{"compound": "Li3AlGa2O6", "space_group": "C2/m", "method": "HSE06", "V/N [Å^3/atom]": 9}
{"compound": "FrRbK2OI2", "space_group": "I4mm, no. 107", "method": "r²SCAN+D3(BJ)-ATM", "wavenumber of the lowest-lying optical phonon at the Brillouin zone centre (negative if imaginary) [1/cm]": 30.71, "average electronic part of the relative permittivity": 2.934, "directionally averaged long-wavelength refractive index": 1.713}
{"compound": "Li3LuAs2", "space_group": "P-3m1, no. 164", "method": "PET-MAD-S 1.6 (machine-learned potential)", "wavenumber of the lowest-lying optical phonon at the Brillouin zone centre (negative if imaginary) [1/cm]": 115.4}
{"compound": "Ta2Fe3Ni", "space_group": "R-3m, no. 166", "method": "PBEsol", "compression modulus [GPa]": 253}
{"compound": "PbZnS2", "space_group": "Pmn21, no. 31", "method": "PBEsol", "static k value": 14}
{"compound": "ZrSe2I2", "space_group": "C2/m, no. 12", "system": "under biaxial strain of +2% in the (001) plane, other dimensions fixed", "method": "evGW@r²SCAN", "calculated minimum direct energy gap [eV]": 2.688}
{"compound": "ZrTaRu2", "space_group": "P4/mmm", "method": "SevenNet-0 (machine-learned potential)", "formation enthalpy [eV per atom]": -0.5}
{"compound": "vacancy-ordered double perovskite Rb2SnCl6", "space_group": "Fm-3m", "system": "-2% uniaxial strain along [001]", "method": "PBEsol", "wavenumber of the lowest-lying optical phonon at the Brillouin zone centre (negative if imaginary) [1/cm]": 12.56, "average electronic part of the relative permittivity": 2.978, "directionally averaged long-wavelength refractive index": 1.726, "optical anisotropy Δn (n_e − n_o)": 0.001, "expt.": "unstrained Rb2SnCl6 (Fm-3m): refractive index 1.665 (powder, at 589 nm, grain immersion in white light)"}
{"compound": "TaCoGe", "space_group": "P4/nmm, no. 129", "system": "ε = +1.5% along [001], all other strain components zero", "method": "PBEsol", "remark": "without LO-TO splitting", "ω_max(Γ) [1/cm]": 318}
{"compound": "TiNi2", "space_group": "Cmcm", "system": "-1% uniaxial strain along [010]", "method": "r²SCAN+rVV10", "V/N [Å^3/atom]": 12}
{"compound": "ordered Cd0.25Mg0.75S0.25Te0.75", "space_group": "R3m, no. 160", "method": "PBEsol", "directionally averaged hole effective mass (harmonic mean) [m₀]": 0.372, "G_Hill [GPa]": 13.30, "E_VRH [GPa]": 36.05, "c11 [GPa]": 64.78, "c12 [GPa]": 34.40}
{"compound": "MgAg2SiSe4", "space_group": "I-42m, no. 121", "method": "PET-OMat-S (machine-learned potential)", "formation enthalpy [eV per atom]": -0.5}
{"compound": "Ca2LaNi", "space_group": "P4mm, no. 99", "method": "r2SCAN", "cell parameter a [Å]": 3.581, "c [Å]": 9.667, "ρ [g/cc]": 3.720, "mean nearest-neighbor separation [Å]": 3.138}
{"compound": "PbCd3TeSSe2", "space_group": "Cm, no. 8", "method": "MS2", "remark": "doubtful: it includes the strain energy of another functional's geometry", "formation enthalpy [eV per atom]": -0.4}
{"compound": "Sn2Si5C", "space_group": "Cmm2, no. 35", "method": "PET-OMat-S (machine-learned potential)", "compression modulus [GPa]": 81}
{"compound": "Ni4Au", "space_group": "C2/m", "method": "r2SCAN", "wavenumber of the lowest-lying optical phonon at the Brillouin zone centre (negative if imaginary) [1/cm]": 54.24}
{"compound": "CaGaInS4", "space_group": "P4/nbm, no. 125", "method": "PBEsol", "V/N [Å^3/atom]": 22}
{"compound": "zinc-blende GaN", "space_group": "F-43m", "system": "-1.2% biaxial strain in the (110) plane", "method": "PBEsol+D3(BJ)", "wavenumber of the lowest-lying optical phonon at the Brillouin zone centre (negative if imaginary) [1/cm]": 561.1, "average electronic part of the relative permittivity": 5.825, "directionally averaged long-wavelength refractive index": 2.413, "expt.": "unstrained GaN (zincblende, F-43m): electronic permittivity 5.3 (300 K), refractive index 2.34 (low-frequency value)"}
{"compound": "SrAlGaB2O7", "space_group": "R3, no. 146", "method": "HSE06", "cell parameter a [Å]": 4.919, "c [Å]": 24.59, "ρ [g/cc]": 3.074, "mean nearest-neighbor separation [Å]": 1.548, "minimum first-shell distance around B [Å]": 1.369, "distance from B to its farthest first-shell neighbor [Å]": 1.370}
{"compound": "AuScS2", "space_group": "R-3m, no. 166", "method": "r2SCAN", "V/N [Å^3/atom]": 23}
{"compound": "MnAu7", "space_group": "I4/mmm, no. 139", "method": "r²SCAN-L", "electronic DOS in a window of about ±0.4 eV centered on the Fermi energy [states/eV per atom]": 0.371, "max. atomic spin moment m_s [μB]": 4.266}
{"compound": "Cu3WAs2", "space_group": "P-4m2, no. 115", "system": "keeping the CrCu3As2 lattice", "method": "r2SCAN", "mean nearest-neighbor separation [Å]": 2.433, "avg. NN distance at the W site (12 neighbors) [Å]": 2.643}
{"compound": "Ta2CoP", "space_group": "Amm2, no. 38", "method": "HISS", "calculated VBM–CBM gap [eV]": 0.0}
{"compound": "NaCu3TiS4", "space_group": "P-43m, no. 215", "method": "PBEsol", "remark": "without LO-TO splitting", "ω_max(Γ) [1/cm]": 476}
{"compound": "RuO2", "space_group": "P42/mnm", "system": "+5.4% shear strain between [110] and [001]", "method": "MACE-MPA-0 (machine-learned potential)", "energy relative to the unstrained structure [meV per atom]": 8.224, "tangential stress [GPa]": 4.425}
{"compound": "Sn6SiC", "space_group": "P3m1, no. 156", "system": "under biaxial strain of +1.5% in the (0001) plane, other dimensions fixed", "method": "r2SCAN", "electronic DOS in a window of about ±0.2 eV centered on the Fermi energy [states/eV per atom]": 0.227, "energy relative to the unstrained structure [meV per atom]": 4.518, "⟨σ_∥⟩ (tension positive) [GPa]": 1.688}
{"compound": "LaScO3", "space_group": "Imma, no. 74", "method": "PBEsol", "V/N [Å^3/atom]": 13, "expt.": "LaScO3 (Pnma): volume 13.31 Å³/atom (diffraction)"}
{"compound": "NaAu3SnTe4", "space_group": "P-43m, no. 215", "method": "MS1", "formation enthalpy [eV per atom]": -0.1}
{"compound": "ordered SrS0.25Se0.75", "space_group": "Cmmm, no. 65", "system": "keeping the Ba4SSe3 lattice", "method": "r2SCAN", "static k value": 19}
{"compound": "Rb2PbCd2Se4", "space_group": "C2/m, no. 12", "method": "PET-OMat-S+D3(BJ) (machine-learned potential)", "V/N [Å^3/atom]": 31}
{"compound": "Ba2SrAl2As4", "space_group": "C2/m", "method": "HSE06", "calculated VBM–CBM gap [eV]": 0.8}
{"compound": "Mo3Si4", "space_group": "I4/mmm, no. 139", "method": "PET-OMat-S (machine-learned potential)", "formation enthalpy [eV per atom]": -0.4}